First-principles data

Mg2CdZn2Se5 (space group I-4m2), ε_[100] = +1.2%, uniaxial
functional: r2SCAN
mh* (harmonic average over directions): 0.451 m_0
E(ε) − E(0): 0.626 meV atom⁻¹
σ (uniaxial, tension positive): 0.694 GPa

ScGe2 (space group Cmcm), -1.6% isotropic strain within the (001) plane
functional: PBEsol
DOS within ~0.2 eV of EF: 0.367 states/eV per atom
E(ε) − E(0): 5.007 meV atom⁻¹
mean biaxial stress (tension positive): -2.897 GPa

MgRuIn (space group Amm2), -3.6% biaxial strain in the (001) plane
functional: r2SCAN
unit-cell parameter a: 4.256 Å
b: 3.239 Å
lattice constant c: 14.17 Å
ρ_calc: 8.167 g cm⁻³
average nearest-neighbor distance: 2.723 Å
shortest In nearest-neighbour distance: 2.699 Å

Ag5SbO4S (space group P4/nmm)
functional: r2SCAN
calculated Eg: 0.2 eV

chalcopyrite CuGaS2 (space group I-42d), ε_[110] = -1%, uniaxial
functional: GLLB-SC
calculated Eg: 2.2 eV
experimental value: unstrained CuGaS2 (I-42d): band gap = 2.4 eV

Sn13C (space group I-4m2), at p = 1 GPa
functional: r2SCAN
unit-cell parameter a: 4.456 Å
lattice constant c: 44.49 Å
ρ_calc: 5.847 g cm⁻³
average nearest-neighbor distance: 2.713 Å
shortest Sn nearest-neighbour distance: 2.440 Å
maximum distance from Sn to its first-shell neighbors: 2.808 Å

Te3As4 (space group R-3m)
functional: r2SCAN+D3(BJ)
heat of formation: 0.0 eV per atom

Pb2Zn6Se4Te3S (space group Fmm2)
functional: r2SCAN
heat of formation: -0.6 eV per atom

V3PdCu (space group I4mm), +3% biaxial strain in the (001) plane, other dimensions held
functional: vdW-DF2
DOS within ~0.2 eV of EF: 0.940 states/eV per atom

Sc6Sn2N (space group P-3m1)
functional: SevenNet-0 (machine-learned potential)
minimum optical phonon frequency ω_min at the Γ point (imaginary modes negative): 60.52 1/cm

H2Zn2O3 (space group P-3m1)
functional: BEEF-vdW
isotropic shear modulus μ (Hill approximation): 19.97 GPa
VRH Young's modulus: 51.42 GPa
C11: 143.3 GPa
C12: 75.06 GPa
C13: 8.13 GPa

InGa4AlP6 (space group Pmm2), +2% uniaxial strain along [001]
functional: PET-MAD-S 1.6 (machine-learned potential)
average volume per atom: 21 Å³ per atom

NiAs-type IrSn, +1.5% isotropic strain within the (11-20) plane
functional: LDA
average volume per atom: 19 Å³ per atom
experimental value: unstrained IrSn (P63/mmc): volume = 19.05 Å³/atom (diffraction)

Sb4GaAs5 (space group I-4)
functional: HSE06
calculated min. direct gap: 0.741 eV

LiBi4Nb3O14 (space group C2/c), +1.5% shear strain between [001] and [010]
functional: vdW-DF3-opt1
calculated min. direct gap: 3.016 eV
experimental value: unstrained LiBi4Nb3O14 (C2/c): band gap = 3.0 eV (UV-visible spectra)

Ag4In2SnSb (space group Pm)
functional: MACE-MPA-0 (machine-learned potential)
remark: doubtful: it relaxed to a cell whose proportions differ from the given one's by over 8%
average volume per atom: 23 Å³ per atom